Calculated properties

At the MACE-MPA-0 (machine-learned potential) level, YSc3In2P2N4 (C2/m) shows an atomic volume of 15.1 Å³ per atom. At the PBE level, layered LiCoO2 (R-3m) shows an atomic volume of 8.2 Å³ per atom. Measurements on it find a volume of 8.06 Å³/atom (diffraction). At the MACE-MPA-0+D3(BJ) (machine-learned potential) level, S (P3121) (remark: doubtful: it relaxed to a cell whose proportions differ from the given one's by over 8%) shows an atomic volume of 27.0 Å³ per atom. Experimentally, S (Fddd) has a volume of 25.76 Å³/atom (298 K, diffraction). According to PBE+D3(BJ), In6TeSe2S3 (Cm) has an atomic volume of 28.8 Å³ per atom. According to SevenNet-l3i5+D3(BJ) (machine-learned potential), BiAsSb2S2Te4 (Cm) has an atomic volume of 29.0 Å³ per atom. According to SevenNet-0 (machine-learned potential), Hf2ZrAl (Pmm2) has an atomic volume of 21.0 Å³ per atom. At the PET-OMat-S (machine-learned potential) level, Ga2SeS (Pmn21) shows an atomic volume of 25.3 Å³ per atom. According to SevenNet-l3i5+D3(BJ) (machine-learned potential), YAl4N5 (Immm) has an atomic volume of 9.6 Å³ per atom. According to LDA, tetragonal PbO has an atomic volume of 18.8 Å³ per atom. In experiments on it, the volume is 19.64 Å³/atom (diffraction). According to MACE-MPA-0 (machine-learned potential), TlGaSe2 (I4/mcm) has an atomic volume of 28.0 Å³ per atom. Experimentally, it has a volume of 26.01 Å³/atom (diffraction). According to PBEsol, cubic GaP has an atomic volume of 20.2 Å³ per atom. Experiment gives it a volume of 20.24 Å³/atom (diffraction). According to SevenNet-l3i5 (machine-learned potential), Ta5NbFe7 (R3m) has an atomic volume of 14.1 Å³ per atom. According to PBEsol, FeCo2Pd3 (Cm) has an atomic volume of 12.8 Å³ per atom. At the PBE level, In3Al2PAs4 (R3m) shows an atomic volume of 26.5 Å³ per atom. According to SevenNet-l3i5 (machine-learned potential), M'-YTaO4 (P2/c) has an atomic volume of 12.7 Å³ per atom. When YTaO4 (P2/c) is measured, the volume is 12.22 Å³/atom (diffraction). At the PBE level, PbCdTe2 (Pmn21) shows an atomic volume of 34.8 Å³ per atom.